{"compound": "InGaSSe", "space_group": "R3m", "system": "free-standing 2D crystal, 1 layer", "method": "rev-vdW-DF2", "remark": "doubtful", "E_vac − E_CBM [eV]": 4.8}
{"compound": "Ti2HfCN2", "space_group": "I4/mmm", "method": "DFT-PBEsol", "density of states N(E) averaged over approximately EF ± 0.4 eV [states/eV per atom]": 0.358}
{"compound": "theta-aluminum(III) oxide", "system": "(001) facet, 10.9 Å film", "measured": "Al2O3 (phase not stated): mean surface energy = 0.905 J/m² (face)", "method": "PBE+D4", "remark": "doubtful: it includes the strain energy of another functional's geometry", "surface energy [J m⁻²]": 1.8}
{"compound": "CdHgZnTe₃", "space_group": "Cm", "system": "(010) facet, 9.2 Å film", "method": "Stillinger-Weber (force field)", "surface energy [J m⁻²]": 0.6}
{"compound": "LiPd2Sn", "space_group": "Fm-3m", "system": "neutral Pd vacancy, 32-atom cell", "method": "DFT (r2SCAN)", "mean outward NN displacement Δr around the defect [angstrom]": -0.089, "maximum change in position of a host atom [angstrom]": 0.123}
{"compound": "LiIO₃ (lithium iodate)", "space_group": "P6₃", "system": "(10-10) facet, 14.0 Å film", "method": "WC", "E_vac − E_VBM [eV]": 6.5}
{"compound": "β-trigermanium tetranitride", "system": "neutral Ge vacancy defect, 28-atom cell", "method": "DFT-PBEsol", "remark": "doubtful", "net spin magnetization integrated over the cell [μB]": 4, "largest local spin magnetic moment μ_spin [μB]": 0.734}
{"compound": "NiIrSi₂", "space_group": "Pmn2₁", "system": "(100) facet, 3.4 Å film", "method": "DFT (r2SCAN)", "surface energy [J m⁻²]": 2.0}
{"compound": "TiNbGe₄", "space_group": "F222", "system": "(110) facet, 8.6 Å film", "method": "DFT (r2SCAN)", "mean nearest-neighbour distance [angstrom]": 2.589, "separation of the film's two opposite outermost atomic planes [angstrom]": 7.801, "shortest interatomic distance [angstrom]": 2.539}
{"compound": "TaWO₄", "space_group": "Cmmm", "system": "(010) facet, 10.6 Å film", "method": "DFT-PBE", "mean nearest-neighbour distance [angstrom]": 1.985, "separation of the film's two opposite outermost atomic planes [angstrom]": 10.05, "shortest interatomic distance [angstrom]": 1.887}
{"compound": "SrH2", "space_group": "Fm-3m", "system": "neutral H vacancy, 24-atom cell", "method": "DFT (r2SCAN)", "mean outward NN displacement Δr around the defect [angstrom]": 0.123, "maximum change in position of a host atom [angstrom]": 0.183}
{"compound": "HfCoSi", "space_group": "F-43m", "method": "rev-vdW-DF2", "remark": "doubtful: it includes the strain energy of another functional's geometry", "ΔEf [eV/atom]": -0.6}
{"compound": "TiSnSe₄", "space_group": "P2₁/m", "system": "free-standing 2D crystal, 1 layer", "method": "DFT (LDA)", "E_vac − E_VBM [eV]": 5.8}
{"compound": "MgCdSSe", "space_group": "P3m1", "system": "(11-20) surface, 8.3 Å film", "method": "DFT-PBE", "E_vac − E_CBM [eV]": 3.9}
{"compound": "α-dilithium oxide", "system": "(111) facet, 13.2 Å film", "method": "DFT (LDA)", "E_vac − E_CBM [eV]": 1.0}
{"compound": "Ni₃Ga₂Sn₂", "space_group": "C2/m", "method": "PET-OMat-S (machine-learned potential)", "ΔEf [eV/atom]": -0.3}
{"compound": "alpha-divanadium pentoxide", "system": "(010) facet, 17.3 Å film", "method": "PET-OMAD-S (machine-learned potential)", "surface energy [J m⁻²]": 0.7}
{"compound": "Y₂Pt₂BiSb", "space_group": "R3m", "system": "(11-20) facet, 7.1 Å film", "method": "DFT-PBE", "surface energy [J m⁻²]": 1.1}
{"compound": "anatase titanium(IV) oxide", "space_group": "I4₁/amd", "system": "(110) facet, 5.4 Å film", "measured": "TiO2 (anatase, I41/amd): electron affinity = 4.1 eV (conduction band minimum relative to vacuum)", "method": "DFT-PBE", "E_vac − E_CBM [eV]": 4.4}
{"compound": "AgInS2", "space_group": "Pna21", "system": "(100) surface, 10.5 Å film", "method": "DFT-PBEsol", "surface energy [J m⁻²]": 0.4}
{"compound": "WMoS₃Se", "space_group": "P3m1", "system": "neutral Se vacancy defect, 24-atom cell, from the pure elements", "method": "DFT (LDA)", "remark": "doubtful: it includes the strain energy of another functional's geometry", "E_form [eV]": 2.9}
{"compound": "willemite-II trisilicon tetranitride", "space_group": "I-43d", "system": "N-site C, 1 in 16", "method": "DFT-PBE", "largest local spin magnetic moment μ_spin [μB]": 0.222}
{"compound": "CaGa₂As₂", "space_group": "R-3m", "method": "MS2", "remark": "doubtful: it includes the strain energy of another functional's geometry", "ΔEf [eV/atom]": -0.6}
{"compound": "Ba₂ZrTiO₆", "space_group": "Fm-3m", "system": "neutral Ba vacancy defect, 40-atom cell", "measured": "undoped Ba2ZrTiO6 (alloy, Pm-3m): band gap = 3.3 eV (diffuse reflectance)", "method": "WC", "theoretical largest gap near EF [eV]": 2.518, "theoretical ε(lowest unoccupied) − ε(highest occupied) [eV]": 0.000}